With HSE06, we obtain for WRuP (space group No. 62) a calculated band gap of 0.00 eV.

With r2SCAN, we obtain for a (010)-oriented Tm5Ni2In4 surface (space group No. 55) a r2SCAN molecular adsorption energy of H2S of -0.93 eV.

With HSE06, we obtain for Ca2SnO4 (space group No. 61) a magnetic moment per atom of 0.00 μB per atom.

With r2SCAN+rVV10, we obtain for FeGa3 (space group No. 136) a formation energy from the elements of -0.11 eV atom⁻¹. Experimentally, it has a formation enthalpy of -99.2 kJ/mol (powder, 298 K, direct synthesis calorimetry).

With r2SCANh, we obtain for NaCu11(PO4)4 (space group No. 8) a formation energy from the elements of -1.41 eV atom⁻¹.

Calculations on UAl5 (space group No. 65) with r2SCAN yield a maximum magnetic moment on an individual atom of 2.27 Bohr magnetons, a magnetization of 0.00 T, a modulus of the electron spin polarization P(E_F) of 0.00 % and an E(lowest non-FM order) − E(FM) of -32 meV per magnetic atom.

Calculations on VMn2B4 (space group Immm) with r2SCAN yield a magnetic moment per atom of 0.65 μB per atom.

Calculations on Zn2SiO5 (space group No. 44) with r2SCAN+rVV10 yield a mean atomic volume of 13.4 Å³/atom.

With r2SCAN, we obtain for a (11-21)-oriented Hf6PtBi2 surface (space group No. 189) a surface energy σ of 1.53 J m⁻².

With r2SCAN, we obtain for ReMnIr6 (space group No. 123) a root-mean-square band velocity at E_F of 4.76 10⁵ m/s, a ħω_p,a of 5.86 eV, a plasma energy along the b direction of 5.86 eV and a plasma frequency along the c axis of 3.13 eV.

With the RPA on parting layers (on PBEsol's orbitals, with r2SCAN+rVV10's spacing and relaxation), we obtain for Mg5O4(OH)2 (space group No. 166) an exfoliation energy per unit area at the RPA level of 18.8 meV/Å².

Calculations on Nb15PbB16 (space group No. 35) with r2SCAN yield a magnetic moment per atom of 0.00 μB per atom.

Calculations on Ti16MnC8As7 (space group No. 187) with PBEsol yield a mass density of 5.79 g/cm³, an energy relative to the most stable decomposition products of 74 meV per atom and a density of states at the Fermi level of 0.61 per eV per atom.

With r2SCAN, we obtain for Sc2C (space group R-3m) (no spin) a mass density of 3.19 g/cm³, a cohesive energy (E_coh) of 5.79 eV atom⁻¹ and a density of states at the Fermi level of 0.64 per eV per atom.

With HSE06, we obtain for TmLuOs (space group No. 62) (remark: 4f levels left out) a calculated band gap of 0.00 eV.

With r2SCAN, we obtain for Gd2Zn (space group No. 139) a magnetic moment per atom of 5.32 μB per atom.

With r2SCAN, we obtain for Mn9Co8Al18As (space group C2/m) a mass density of 5.49 g/cm³, an energy relative to the most stable decomposition products of 98 meV per atom, a cohesive energy (E_coh) of 4.07 eV atom⁻¹ and a density of states at the Fermi level of 0.37 per eV per atom.

With HSE06, we obtain for ordered Hf0.75Ti0.25O2 (space group No. 121) a static relative permittivity of 39.7.

Calculations on a (001)-oriented RbPt5Ge2 surface (space group No. 71) with r2SCAN yield a surface energy σ of 0.83 J m⁻².

Calculations on a (100)-oriented Pb2HfF8 surface (space group No. 12) with r2SCAN yield a surface energy σ of 0.24 J m⁻².

Calculations on a neutral N vacancy in ZrTa3N6 (space group No. 11) (under nitrogen-rich conditions) with r2SCAN yield a formation energy E_f of 2.75 eV.

With r2SCAN, we obtain for a neutral Zn vacancy in ordered Mg0.25Cd0.25Zn0.5Te (space group No. 121) a change in net spin moment caused by a single vacancy of 0.00 Bohr magnetons.

With r2SCAN+D4, we obtain for a (010)-oriented GeNb3Te6 surface (space group No. 62) a WF of 4.97 eV.

Calculations on a (112)-oriented Tl24SrZn7Cl40 surface (space group No. 119) with r2SCAN (remark: perhaps lowered by a distortion) yield a surface energy σ of 0.15 J m⁻².